First-principles data

molybdenum sulfide selenide (C2/m, No. 12) by PET-OMat-S+D3(BJ) (machine-learned potential) → volume per atom 18.6 Å^3/atom
MgZnSnO4 (Imma) by LDA → volume per atom 11.2 Å^3/atom
CdS2SeZn2 (I-4m2, No. 119) by PET-MAD-S 1.6 (machine-learned potential) → volume per atom 22.5 Å^3/atom
PtNiSi2 (Pm) by PET-OMat-S (machine-learned potential) → volume per atom 13.8 Å^3/atom
ordered Al0.5Ga0.5 (P4/mmm, No. 123) by GGA-PBEsol → volume per atom 16.8 Å^3/atom
NiPd2Sb4 (Cm, No. 8) by GGA-PBEsol → volume per atom 20.3 Å^3/atom
ordered Ba0.75Sr0.25Pb (Cm, No. 8) by PET-OMat-S (machine-learned potential) → volume per atom 41.7 Å^3/atom
Fe2Ni8PdPt (Pm, No. 6) by PET-OMat-S (machine-learned potential) → volume per atom 11.8 Å^3/atom
As2BaCu2 (I4/mmm, No. 139) by GGA-PBEsol → volume per atom 19.8 Å^3/atom
monoclinic hafnium oxide (P2_1/c, No. 14) by GGA-PBE → volume per atom 11.7 Å^3/atom; vs experimental value: volume = 11.53 Å³/atom (diffraction)
Bi4SbAs3 (R3m) by GGA-PBEsol → volume per atom 28.7 Å^3/atom
Al2SSe (P-6m2) by LDA → volume per atom 22.4 Å^3/atom
Cu2Pt (P-3m1, No. 164) by GGA-PBE → volume per atom 13.4 Å^3/atom
niobium arsenide (I4_1md, No. 109) by PET-OMat-S (machine-learned potential) → volume per atom 17.9 Å^3/atom; vs experimental value: volume = 17.39 Å³/atom (diffraction)
Ca2PbO4 (Pbam) by PET-OMAD-S (machine-learned potential) → volume per atom 13.7 Å^3/atom; vs experimental value: volume = 13.73 Å³/atom (diffraction)
body-centered cubic lithium by GGA-PBEsol → volume per atom 20.4 Å^3/atom; vs experimental value: volume = 21.61 Å³/atom (293 K, diffraction)
C3SiTa4 (Pm-3m, No. 221) by MACE-MPA-0 (machine-learned potential) → volume per atom 12.4 Å^3/atom
Ge (I41/amd) by rVV10 → volume per atom 24.4 Å^3/atom; vs experimental value: Ge (Fd-3m): volume = 22.63 Å³/atom (298 K, diffraction)
OS6SeZn8 (F-43m, No. 216) by LDA → volume per atom 18.1 Å^3/atom
ordered Sn0.5Si0.5O2 (P-42_1m, No. 113) by MACE-MPA-0 (machine-learned potential) → volume per atom 10.2 Å^3/atom
BaMoO4Sr (I4mm, No. 107) by PET-OMat-S (machine-learned potential) → volume per atom 15.8 Å^3/atom
Na5Cl4Br (R-3m) by PET-OMat-S (machine-learned potential) → volume per atom 24.0 Å^3/atom
PtAu (P4/mmm) by CHGNet 0.3.0 (machine-learned potential) → volume per atom 16.9 Å^3/atom
AsO14P3Si2 (P1, No. 1) by GGA-PBEsol → volume per atom 9.8 Å^3/atom